First-principles data

[DFT-PBEsol] beta-lead(IV) oxide in P42/mnm: atomic volume = 14.2 Å3/atom; vs expt.: volume 13.88 Å³/atom (diffraction)